Within PBEsol, MgZnIn4Se8 (magnesium zinc indium selenide) in R3m is found to have an atomic volume of 25.2 Å^3/atom.
S3 Sb2 in P21/m was studied in r2SCAN+D4, where its atomic volume equals 25.3 Å^3/atom. Experimentally, S3 Sb2 (Pnma) has a volume of 24.16 Å³/atom (diffraction).
Within SevenNet-l3i5 (machine-learned potential), MgHg5Te6 in P3m1 (+1% uniaxial strain along [11-20]) is found to have an atomic volume of 36.8 Å^3/atom.
intermetallic LiMnAu4Zn2 in P4/mmm was studied in PBEsol (remark: not the ground state), where its atomic volume equals 15.1 Å^3/atom.
MnP-type IrSi in Pnma (under biaxial strain of +0.5% in the (001) plane) was studied in PET-OMat-S (machine-learned potential), where its atomic volume equals 14.6 Å^3/atom. Experimentally, unstrained IrSi (Pnma) has a volume of 13.99 Å³/atom (diffraction).
wurtzite-stannite Cu2HgGeS4 was studied in r2SCAN, where its atomic volume equals 19.9 Å^3/atom. In the lab, Cu2HgGeS4 (I-42m) shows a volume of 19.84 Å³/atom (diffraction).
Within r2SCAN+rVV10, BaSrZr3O8 (barium strontium zirconium oxide) in Cm is found to have an atomic volume of 15.8 Å^3/atom.
Within HSE06+D3(BJ), C12H24N2S2 in P-1 is found to have an atomic volume of 8.9 Å^3/atom.
Within HSE06+D3, La2Te2S in R-3m (-1.5% biaxial strain in the (0001) plane) is found to have an atomic volume of 35.0 Å^3/atom.
Within HSE06+D3, C8H24Al2N2 in P21/c (remark: doubtful: two programs disagree under rVV10) is found to have an atomic volume of 8.8 Å^3/atom. Experiment gives it a volume of 9.71 Å³/atom (293 K, diffraction).
In6GaSb7 in R3 was studied in r2SCAN, where its atomic volume equals 34.2 Å^3/atom.
MgMnSe2 (magnesium manganese selenide) in P4/mmm was studied in PBEsol (remark: not the ground state), where its atomic volume equals 19.4 Å^3/atom.
Zr3O in R-3c (+2% biaxial strain in the (11-20) plane) was studied in PBEsol, where its atomic volume equals 17.8 Å^3/atom. Experimentally, unstrained Zr3O (R-3c) has a volume of 17.83 Å³/atom (diffraction).
intermetallic Cr3Rh4 in I4/mmm (under biaxial strain of +3% in the (001) plane) was studied in r2SCAN, where its atomic volume equals 13.2 Å^3/atom.
Ba3SrTa2O9 in P63/m (at 3 GPa) was studied in MACE-MPA-0 (machine-learned potential), where its atomic volume equals 16.5 Å^3/atom. As measured, Ba3SrTa2O9 (P63/m) at ambient pressure has a volume of 16.35 Å³/atom (diffraction).
BaLaFeSnO6 in Pc (spins ferromagnetic) was studied in PBEsol, where its atomic volume equals 13.1 Å^3/atom.